Simulation summary

ordered Al0.75In0.25N in Pm-3m was studied in PBE, where its volume equals 10 Å³/atom.
Within LAK, KGeAsCl2 in P-6m2 (at 3 GPa) is found to have a density of states within about 0.2 eV of the Fermi level of 0.888 states/eV per atom.
Within PBEsol, rhombohedral AgTaO3 in R3c is found to have a formation energy of -2.0 eV/atom.
Within AM05, WMo2 in P-3m1 (+3.6% biaxial strain in the (0001) plane) is found to have a volume of 16 Å³/atom.
ordered Hg0.5Zn0.5S0.75Te0.25 in P3m1 was studied in PBE, where its volume equals 26 Å³/atom.
Rb5PI2 in P4/mmm (at 1 GPa) was studied in PBE0@PBE, where its calculated band gap equals 2.1 eV.
Within PBE+D3(BJ), Hf3VS8 in P2/m (+2% uniaxial strain along [010]) is found to have a longest distance from V to its first shell of neighbours of 2.431 Å and a mean transverse strain of -0.416 %.
A sheet of ZrSSe (+1.6% biaxial strain in its plane) was studied in GFN1-xTB (tight binding), where its calculated smallest direct gap equals 0.806 eV.
Fe5Pt3 in Im-3m was studied in PBE, where its volume equals 14 Å³/atom.
Within r²SCAN, RuCoTiSi6 in Imm2 is found to have a density of states within about 0.2 eV of the Fermi level of 0.207 states/eV per atom.
Within rVV10, SnHgSeTe in R3m is found to have a volume of 29 Å³/atom.
Within PET-MAD-S 1.6 (machine-learned potential), CsLuS2 in R-3m is found to have a volume of 28 Å³/atom.
SnGeSi2O8 in P3m1 was studied in rigid-ion Morse (force field), where its volume equals 21 Å³/atom.
Within rev-vdW-DF2, InBSb2 in Pmma is found to have a calculated band gap of 0.0 eV.
Cs2PbGeI6 in Fm-3m was studied in PBEsol, where its electron effective mass equals 0.12 m_e.
Within HSE06@PBE, GeSi2N4 in Pm is found to have a calculated smallest direct gap of 5.387 eV.
wurtzite-derived ZnSiN2 was studied in PET-OMat-S (machine-learned potential), where its formation energy equals -0.8 eV/atom.
Within r²SCAN, AlMoN2 in P-3m1 is found to have a density of states within about 0.2 eV of the Fermi level of 0.271 states/eV per atom and a mean Fermi velocity of 6.749 10⁵ m/s.
ordered Sn0.5Ge0.5Se0.25S0.5Te0.25 in Pm was studied in LDA, where its electron effective mass equals 0.45 m_e.
TiVCrN3 in P3m1 was studied in SevenNet-0 (machine-learned potential) (remark: doubtful: it relaxed to a cell whose proportions differ from the given one's by over 8%), where its formation energy equals -1.1 eV/atom.
Within AM05, cubic perovskite CsPbBr3 (+1.5% biaxial strain in the (001) plane) is found to have a hole mass (harmonic mean over directions) of 0.171 m_e and a mean in-plane stress, positive in tension of 0.726 GPa. Experiment gives unstrained CsPbBr3 (Pnma) a hole mass of 0.26 m_e (angle-resolved photoelectron spectroscopy).
WAl3 in I4/mmm was studied in PBE (remark: without LO-TO splitting), where its highest zone-center phonon equals 365 cm-1.
Within PBEsol, ordered Ba0.5Ca0.5Mg2As2 in P2/m (-0.8% biaxial strain in the (001) plane) (remark: doubtful) is found to have a mean electronic relative permittivity of 9.399 and a long-wavelength refractive index (mean over directions) of 3.066.
ordered In0.75Ga0.25P in R3m (-1.5% uniaxial strain along [0001]) was studied in GFN1-xTB (tight binding), where its energy relative to the unstrained cell equals 1.770 meV/atom and its uniaxial stress, positive in tension equals -1.487 GPa.